Simulation summary

compound	symmetry	theory	result	observed
D019 Fe3Sn	P6_3/mmc	OFR2	volume per atom 13.4 Å^3/atom	volume 13.98 Å³/atom (diffraction)
GaSiO3	P-31m	rMS-RPBEl	ΔE_f -2.12 eV atom⁻¹	-
YPd	Cmcm	PBEsol	wavenumber of the lowest-lying optical phonon at the Brillouin zone centre (negative if imaginary) 93.92 1/cm	-
CdIn2SnO6	R3	LDA	effective mass of electrons 0.16 m_0	-